First-principles data

In the lab, MgCl2 (P-3m1) shows a volume of 22.68 Å³/atom (diffraction). At the DFT-PBE level, MgCl₂ [P4₂/mnm, no. 136] shows a V/N of 22.5 Å³/atom.
According to DFT-PBEsol, Ti3Al5 [Pmmm] (+1% uniaxial strain along [100]) has an electronic density of states near the Fermi level (within about 0.2 eV) of 0.593 states/eV per atom, an energy relative to the unstrained structure of 0.717 meV/atom and a uniaxial normal stress (compression negative) of 1.595 GPa.
According to DFT (LDA), SrSnSi₂ [P4/mmm, no. 123] (P = 0.5 GPa) (remark: doubtful) has an electronic density of states near the Fermi level (within about 0.2 eV) of 0.527 states/eV per atom and an avg. Fermi velocity v_F of 5.383 10⁵ m/s.
According to CHGNet 0.3.0+D3(BJ) (machine-learned potential), orthorhombic SiSe₂ ((001) plane strained biaxially by +1.5%, remaining dimensions unchanged) has a lowest q = 0 optical phonon frequency ν_opt (minus sign if imaginary) of 45.47 cm-1.
As measured, unstrained GeO2 (P42/mnm) has a static permittivity of 14.5 (single crystal, in the basal plane, infrared reflectance). At the DFT-PBE level, rutile GeO₂ [P4₂/mnm, no. 136] ((001) plane strained biaxially by +2%, remaining dimensions unchanged) (remark: doubtful) shows an ε_s of 18.8.
According to r2SCAN+rVV10, Ge₂TiO₆ [P3̄m1, no. 164] (keeping the Hf₂TiO₆ lattice) has a computed band gap of 0.74 eV.
At the hybrid DFT (HSE06) level, GaScO₃ [R3m, no. 160] shows a computed band gap of 3.70 eV.
According to DFT-PBE, CdSnO2 [P21/m] (at 8 GPa) has a V/N of 15.9 Å³/atom.